Computed values

Ni$_{2}$Pt$_{2}$CoMn (P2/m) / SevenNet-0 (machine-learned potential) / average volume per atom 13 Å3/atom
Al$_{3}$GaInP$_{5}$ (P1), Cd$_\text{Al}$ defect (site 2 of 3), 1 of 12 replaced / optB88-vdW (remark: doubtful: it includes the strain energy of another functional's geometry) / substitution energy E$_{sub}$ 2.1 eV
Mn$_{3}$Cs$_{2}$Se$_{4}$ (Ibam) / HSE06 hybrid DFT (remark: not the ground state) / calculated widest gap in the density of states around E$_{F}$ 2.378 eV / calculated energy gap between occupied and unoccupied states 2.378 eV / largest local magnetic moment (spin contribution) 4.576 μB
half-Heusler MgNiSb (F-43m), Cd substituting for Mg, 6.25% Cd / DFT-LDA / mean density of states in a window of roughly ±0.4 eV centred on E$_{F}$ 0.489 states/eV per atom
Sn2Ge5Se2Te5 (Cm) / DD-RSH-CAM / calculated widest gap in the density of states around E$_{F}$ 0.578 eV / calculated energy gap between occupied and unoccupied states 0.578 eV
Sn2ZrF8 (C2/m), Bi substituting for Sn, 1 in 6 / rVV10 / calculated widest gap in the density of states around E$_{F}$ 2.284 eV / calculated energy gap between occupied and unoccupied states 0.730 eV
gadolinium oxychloride (P4/nmm), (1 0 0) surface, 5.8 Å thick layer / HSE06 hybrid DFT / calculated bandgap energy 4.9 eV
Rh$_{3}$Ca$_{2}$As (R-3m), neutral V$_\text{Rh}$ defect, 24-atom simulation cell / HSE06 hybrid DFT / mean density of states in a window of roughly ±0.4 eV centred on E$_{F}$ 0.360 states/eV per atom
LaAcRb$_{2}$S$_{4}$ (P2/m), As$_\text{S}$ defect (next to 2 Ac, 1 La and 3 Rb), 1 of 16 replaced / HSE06 hybrid DFT / calculated widest gap in the density of states around E$_{F}$ 1.520 eV / calculated energy gap between occupied and unoccupied states 1.116 eV / total magnetic moment per cell 1 μB / largest local magnetic moment (spin contribution) 0.610 μB
Co$_{6}$NbTi (Fm-3m), neutral H$_\text{i}$ defect, 32-atom simulation cell / GGA-PBEsol / mean density of states in a window of roughly ±0.4 eV centred on E$_{F}$ 1.157 states/eV per atom
TaMoC2 (P3), Zr substituting for Ta (site 1 of 3), 1 in 9 / WC (remark: doubtful: it includes the strain energy of another functional's geometry) / substitution energy E$_{sub}$ 0.6 eV
Fe$_{2}$Sr$_{2}$CaBa$_{3}$O$_{12}$ (P-4) / GGA-PBEsol (remark: doubtful: the cell and its end members may not have kept one structure) / excess enthalpy over a mechanical mixture of I4/m Ba$_{2}$SrFeO$_{6}$ and I4/m Ca$_{2}$SrFeO$_{6}$ 16.73 meV/atom
Mo$_{2}$TiHf$_{3}$C$_{4}$N$_{2}$ (C2) / HSE06 hybrid DFT (remark: doubtful: the cell and its end members may not have kept one structure) / excess enthalpy over a mechanical mixture of Imm2 Hf$_{2}$MoC$_{2}$N and Imm2 Ti$_{2}$MoC$_{2}$N 3.466 meV/atom
Cd$_{5}$Se$_{3}$Te$_{2}$ (Cm), As$_\text{Te}$ defect (site 1 of 2), 1 of 6 replaced / HSE06 hybrid DFT (remark: doubtful: the cells may be in different spin or electronic states, so their differences needn't come from the stated change) / calculated widest gap in the density of states around E$_{F}$ 0.806 eV / total magnetic moment per cell 0.000 μB / largest local magnetic moment (spin contribution) 0.000 μB; vs measured: CdSe0.6Te0.4 (hexagonal, P63mc): band gap 1.55 eV (film, optical absorption)
τ-manganese aluminum, As$_\text{Al}$ defect, 1 of 16 replaced / HSE06 hybrid DFT (remark: doubtful) / total magnetic moment per cell 54.5 μB
Zn$_{4}$SeS$_{3}$ (Cm) / DFT-LDA (remark: doubtful: it includes the strain energy of another functional's geometry) / enthalpy of formation -0.8 eV per atom